DFT results

## Ir, Co at a substitutional site, substitution level 1/27
DFT (PBEsol) results
substitution energy: 0.14 eV

## TiNi₅As [No. 123], neutral Ti-site vacancy, 28-site supercell, all Δμ = 0 relative to the elemental phases
SevenNet-0 (machine-learned potential) results
formation energy: 3.26 eV

## VTi3C3N [R3m], (11-20) surface, 7.5 Å film
DFT (PBEsol) results
computed band gap: 0.00 eV

## Ga2TeS4 [C2/m]
rev-vdW-DF2 results
volume: 23.3 Å³/atom

## Ru2Co [P-6m2], (11-20) surface, 7.9 Å film
r2SCAN meta-GGA results
surface energy: 2.87 J/m2

## Zr₂TiGeO₈ [No. 1], neutral Zr-site vacancy (site 1 of 2), 36-site supercell, all Δμ = 0 relative to the elemental phases
r2SCAN meta-GGA results
formation energy: 15.86 eV

## Sc₂CuAg₃Al₆ [No. 187]
PET-OMAD-S (machine-learned potential) results
remark: doubtful: the cell and its end members may not have kept one structure
energy of mixing from ScCu2Al3 and ScAg2Al3 in the P6/mmm structure: 7.201 meV/atom

## HfPd₄Al₃(112̄0) surface [No. 166], film thickness 11.0 Å
vdW-DF2 results
work function: 4.66 eV

## In₄Al₃P₂As₅ [No. 1], Si at the As position (site 2 of 5), substitution level 1/10
HSE06 hybrid DFT results
remark: doubtful: it includes the strain energy of another functional's geometry
substitution energy: 2.12 eV

## Sr4Po3S [Pm-3m]
r2SCAN meta-GGA results
bulk modulus: 34 GPa

## Pd₂B(1 1 0) surface [No. 58], film thickness 6.9 Å
DFT (PBEsol) results
surface energy: 1.59 J/m2

## rhombohedral Bi2Se3 [R-3m], C substituting for Se (3-fold site), 8.33% C
r²SCAN+D3(BJ) results
lattice constant a: 4.093 Å
lattice constant c: 28.96 Å
mean distance from the doped site to its 3 nearest neighbours: 2.340 Å
change in volume per atom: -3.416 %

## rhombohedral LaFeO₃ [No. 167], Ca at the La position, 12.5% Ca-doped
DFT (PBEsol) results
density of states within about 0.4 eV of the Fermi level: 0.502 states/eV per atom
spin polarisation near the Fermi level: -63.63 %
net spin moment of the cell: 23.55 μB
largest spin moment on one atom: 2.515 μB

## Zr₅Ti₄Ir₄(1 1 0) surface [No. 87], film thickness 14.9 Å
r²SCAN+SOC results
remark: doubtful: it includes the strain energy of another functional's geometry
surface energy: 2.21 J/m2

## Ir2Si [Fm-3m]
DFT (PBEsol) results
remark: without LO-TO splitting
highest zone-center phonon frequency: 390 cm-1

## L12 FeNi₃
EAM (force field) results
shear modulus (Hill average): 157.5 GPa
Young's modulus (Hill average): 401.8 GPa
Poisson's ratio (Hill average): 0.276
longitudinal speed of sound in a polycrystal: 7.399 km/s
transverse speed of sound in a polycrystal: 4.118 km/s
elastic Debye temperature: 626.2 K
observed: FeNi3 (phase not stated): Debye temperature 400 K (calorimetric, approximate value, specific heat)

## ErS [No. 225]
DFT (PBEsol) results
remark: not the ground state; doubtful: the cells may be in different spin or electronic states, so their differences needn't come from the stated change
density of states within about 0.2 eV of the Fermi level: 3.705 states/eV per atom

## KAu₃Sn₃(1 0 0) surface [No. 59], film thickness 11.6 Å
DFT (PBEsol) results
computed band gap: 0.00 eV

## LaIrRhAs₂ [No. 129]
OFR2 results
remark: doubtful: it includes the strain energy of another functional's geometry
formation energy: -0.95 eV/atom

## Ni₂AgSn, slab cut parallel to the (100) plane, t_film ≈ 9 Å, surface ∥ parent {0001}_hex, Bi replacing the outermost Sn
HSE06 hybrid DFT results
computed band gap: 0.00 eV

## Ta₂Pt₃S₂Se₈ [No. 12]
rVV10 results
bulk modulus: 46 GPa

## Zn2SnSe4 [P-42m], neutral Sn vacancy, 28-atom cell, from the pure elements
PET-OMAD-S (machine-learned potential) results
formation energy: 2.47 eV

## Sc₂WRh₉ [No. 123], Mo at the W position, substitution level 1/4
DFT-LDA results
density of states within about 0.4 eV of the Fermi level: 0.905 states/eV per atom

## M-GdTaO₄(1 1 0) surface, film thickness 4.8 Å
HSEsol results
computed band gap: 5.03 eV

## Sc₅S₆ [No. 12]
DFT (PBEsol) results
bulk modulus: 88 GPa

## Y₄SiSb₂ [No. 122], As at the Sb position, substitution level 1/8
HSE06 hybrid DFT results
substitution energy: -0.49 eV

## delafossite CuGaO₂ [No. 166], Be at the Cu position, 14.3% Be-doped
r2SCAN meta-GGA results
lattice constant a: 3.004 Å
lattice constant c: 16.98 Å
mean distance from the doped site to its 2 nearest neighbours: 1.515 Å
change in volume per atom: 0.750 %

## C54 TiGe2 [Fddd]
PET-MAD-S 1.6 (machine-learned potential) results
volume: 15.9 Å³/atom
observed: volume 15.97 Å³/atom (diffraction)

## Ag3CuAl2 [P3m1], Ga substituting for Al (site 2 of 2), 1 in 8
DFT-LDA results
density of states within about 0.4 eV of the Fermi level: 0.291 states/eV per atom

## Au₂SnSb(112̄0) surface [No. 166], film thickness 8.1 Å
DFT (PBEsol) results
work function: 4.56 eV

## ZnGaAsS [No. 160]
HSE06 hybrid DFT results
computed band gap: 1.83 eV

## VAl₅, slab cut parallel to the (101̄0) plane, ~13 Å thick ({11-20} of the parent hexagonal lattice), outermost Al replaced by Ga
DFT (PBEsol) results
net magnetic moment: 0.14 μB/atom